Simulation summary

| Compound | Symmetry | System | Theory | Remark | Result | measured |
|---|---|---|---|---|---|---|
| hafnium oxide (HfO2) | P42/nmc | uniaxial strain ε = -1% along [001] | PBE | - | energy relative to the unstrained cell 1.031 meV/atom; uniaxial stress, positive in tension -2.912 GPa | - |
| W3MoS7Se | P3m1 | uniaxial strain ε = -1.5% along [1-100] | MACE-MPA-0+D3(BJ) (machine-learned potential) | - | volume 18.0 Å³/atom | - |
| TiRuO3 | R3c | under uniaxial strain of +2% in the [0001] direction, other dimensions fixed | r2SCAN | - | energy relative to the unstrained cell 4.094 meV/atom; uniaxial stress, positive in tension 6.869 GPa | - |
| IrO2 | P42/mnm | -3% biaxial strain in the (001) plane | PBE | - | density of states within about 0.2 eV of the Fermi level 0.474 states/eV per atom; energy relative to the unstrained cell 29.95 meV/atom; mean in-plane stress, positive in tension -15.06 GPa | - |
| zirconium nitride (ZrN) | F-43m | - | PW91 | - | volume 15.4 Å³/atom | ZrN (Fm-3m): volume 11.99 Å³/atom (diffraction) |
| alpha-germanium nitride | - | - | HSE06@PBE | - | calculated band gap 3.36 eV | - |
| Pd2Ag7Cu3Sn4 | Pm | - | PET-OMat-S (machine-learned potential) | - | bulk modulus 85 GPa | - |
| ordered Cd0.5Zn0.5Te | P3m1 | - | r2SCAN | - | elastic constant C33 87.95 GPa; elastic constant C44 15.28 GPa; Poisson's ratio (Hill average) 0.317; longitudinal speed of sound in a polycrystal 3.460 km/s; transverse speed of sound in a polycrystal 1.791 km/s; elastic Debye temperature 188.8 K | - |
| L1₂-ordered Pt3Ag | - | - | EAM (force field) | - | volume 15.1 Å³/atom | volume 14.83 Å³/atom (diffraction) |
| WSTe | - | 2D slab | HSE06 | doubtful | ionization energy 6.07 eV | - |
| AgNiAsBr | R3m | at 1.5 GPa | PBE | - | change in volume -2.526 % | - |
| Ga5AlAs6 | R3 | - | HSE06@PBE | - | calculated smallest direct gap 1.354 eV | - |